Computed values

HSE06@PBE gives Li1 Na1 O6 Ta2 (#146) (uniaxial [11-20] strain of -1.5%) a computed E_g of 5.18 eV. WC gives Ge1 Pb2 Sn1 (#156) a computed E_g of 0.00 eV. GGA-PBE predicts that tetragonal strontium nickel tungstate has a computed E_g of 1.01 eV. In the lab, it shows a band gap of 3.17 eV (powder, diffuse reflectance). PBE0@PBE predicts that B3 P2 Sb1 (#9) has a computed E_g of 2.20 eV. HSE06@PBE gives Bi2 Ge1 S7 Sb2 (#156) a computed E_g of 0.89 eV. GGA-PBEsol predicts that ScTaNb2Mn2 (Imm2) has a computed E_g of 0.00 eV. HSEsol gives SrAl2HfO6 (P4/mmm) (on the lattice of BaAl2HfO6) a computed E_g of 3.42 eV. GGA-PBEsol predicts that C2 Hf1 W3 (#194) (+2% (0001) biaxial strain) has a computed E_g of 0.00 eV. HSE06@PBE predicts that a sheet of InSbSeTe2 (+1.5% biaxial strain in its plane) has a computed E_g of 0.94 eV. PW91 predicts that S7 Te1 Zn8 (#156) (uniaxial [11-20] strain of -1.2%) has a computed E_g of 0.28 eV. WC gives Al1 Ga1 N2 (#160) a computed E_g of 2.65 eV. LAK gives NbMoNi6 (P-6m2) (at 2.5 GPa) a computed E_g of 0.00 eV.